Calculated properties

GaAl4P4As (R3m); PBEsol (remark: without LO-TO splitting); highest phonon wavenumber at q = 0 (without LO–TO splitting): 466 cm^-1
gallium aluminum antimonide (Ga₅AlSb₆) (P3m1); PBEsol (remark: without LO-TO splitting); highest phonon wavenumber at q = 0 (without LO–TO splitting): 320 cm^-1
Cd6 S5 Se1 (P3m1); MACE-MPA-0 (machine-learned potential) (remark: without LO-TO splitting); highest phonon wavenumber at q = 0 (without LO–TO splitting): 272 cm^-1
Hf2ZrS6 (R-3), +2% biaxial strain in the (0001) plane; vdW-DF-cx (remark: without LO-TO splitting); highest phonon wavenumber at q = 0 (without LO–TO splitting): 319 cm^-1
lanthanum oxide (La₂O₃) (P-3m1), +1.2% biaxial strain in the (10-10) plane; PET-MAD-S 1.6 (machine-learned potential) (remark: without LO-TO splitting); highest phonon wavenumber at q = 0 (without LO–TO splitting): 438 cm^-1; vs measured: unstrained La2O3 (P-3m1): highest zone-centre phonon = 408 cm⁻¹ (single crystal, Raman spectroscopy)
zirconium sulfide (ZrS₂) (P-3m1), -0.5% biaxial strain in the (0001) plane; PBE+D3(BJ) (remark: without LO-TO splitting); highest phonon wavenumber at q = 0 (without LO–TO splitting): 328 cm^-1; vs measured: unstrained ZrS2 (P-3m1): highest zone-centre phonon = 335 cm⁻¹ (Raman at room temperature)
Ge1 N2 O1 Si1 (P2₁), -1.5% biaxial strain in the (010) plane; PBEsol (remark: without LO-TO splitting); highest phonon wavenumber at q = 0 (without LO–TO splitting): 992 cm^-1
lanthanum aluminum selenide (LaAlSe₃) (I-4m2); PBEsol (remark: without LO-TO splitting); highest phonon wavenumber at q = 0 (without LO–TO splitting): 358 cm^-1